Computed values

Crystal  Symmetry  Case  Method  Result  measured
FeCo  No. 221  -  PBE  magnetization M 2.22 Bohr magnetons per atom  saturation moment per atom 2.5 μB (0 K)
rock-salt TaC  No. 225  -  LDA  cell volume per atom 10.8 A^3/atom  volume 11.04 Å³/atom (diffraction)
ordered Hf₀.₅Zr₀.₅SnSe₄  -  ultrathin sheet, uniaxially strained in-plane by +2.4%, normal to a shortest lattice vector, remaining dimensions unchanged  PBEsol  work function 5.82 eV  -
TaGe  No. 194  -  RPBE  electronic DOS in a window of about ±0.2 eV centered on the Fermi energy 0.858 states/eV per atom; Fermi velocity averaged over the Fermi surface 3.840 10⁵ m/s  -
Zn2RuPt  P4/mmm  at 2 GPa  SevenNet-0 (machine-learned potential)  cell volume per atom 14.3 A^3/atom  -
NbSiC₂  No. 156  -  PBEsol  unit cell dimension a 3.205 angstrom; c lattice constant 21.74 angstrom; ρ 4.979 g/cm3; average nearest-neighbor distance 1.964 angstrom  -
Ge₂SnTiO₆  No. 160  -  GW (G₀W₀@PBEsol)  calculated Eg 2.95 eV  -
Bi2O2BrI  P4mm  -  MACE-MPA-0+D3(BJ) (machine-learned potential)  Voigt–Reuss–Hill shear modulus 22.93 GPa; Hill-averaged Young's modulus 54.43 GPa; C11 114.9 GPa; C12 51.14 GPa; C13 13.97 GPa; C33 13.35 GPa  -
PtRh  No. 166  strained +1.2% in shear between [11̄00] and [112̄0]  PBEsol  average nearest-neighbor distance 2.712 angstrom; shortest Rh–neighbor distance in the first coordination shell 2.712 angstrom; maximum first-shell Rh–neighbour separation r_max 2.740 angstrom  -
PtSnS₂Se₂  -  ultrathin sheet  HSE06  electron affinity (EA) 4.46 eV  -
Cu₂Pb₃CdO₆  No. 99  lattice fixed to that of CdSn₃Cu₂O₆  LDA  magnetization M 0.00 Bohr magnetons per atom  -
beta-Mg₃As₂  No. 164  -  PBEsol  C13 29.81 GPa; C33 94.31 GPa; C44 27.23 GPa; Poisson's ratio (Hill) 0.301; longitudinal sound speed in the polycrystalline material 5.097 km/s; speed of sound (shear waves, polycrystal) 2.718 km/s  -